Simulation summary

Within DFT (r2SCAN), AgHg2F6 (space group P42/mnm) is found to have a cell volume per atom of 15.9 Å^3/atom.

Within DFT (r2SCAN), Ba₃Mg₄Ga₄ (space group Immm, No. 71) is found to have a cell volume per atom of 29.6 Å^3/atom.

LaMg₂Au₄In (space group R3̄m, No. 166) was studied in DFT (r2SCAN), where its cell volume per atom equals 21.4 Å^3/atom.

As measured, CsAu(SO4)2 (P21/c) has a volume of 16.11 Å³/atom (diffraction). CsAu(SO4)2 (space group P21/c) was studied in DFT (r2SCAN), where its cell volume per atom equals 16.5 Å^3/atom.

Within DFT (r2SCAN), Sr₂Pd₆Ge (space group Fm3̄m, No. 225) is found to have a cell volume per atom of 19.1 Å^3/atom.

Ca₂Pt₄Zn₃In (space group P4̄m2, No. 115) was studied in DFT (r2SCAN), where its cell volume per atom equals 19.2 Å^3/atom.

Within DFT (r2SCAN), KLi₃TiO₄ (space group P1̄, No. 2) is found to have a cell volume per atom of 11.7 Å^3/atom.

Hf₄TiRh₃ (space group Pmmm, No. 47) was studied in DFT (r2SCAN), where its cell volume per atom equals 17.7 Å^3/atom.

MgSc2HfN4 (space group P2/m) was studied in DFT (r2SCAN), where its cell volume per atom equals 11.2 Å^3/atom.

Measurements on SrMgF4 (P21) find a volume of 13.31 Å³/atom (298 K, diffraction). SrMgF₄ (space group I4₁/a, No. 88) was studied in DFT (r2SCAN), where its cell volume per atom equals 14.1 Å^3/atom.

Within DFT (r2SCAN), Rb₂Pd₂US₄ (space group C2/m, No. 12) is found to have a cell volume per atom of 24.2 Å^3/atom.

ScAuZn (space group Immm) was studied in DFT (r2SCAN), where its cell volume per atom equals 17.8 Å^3/atom.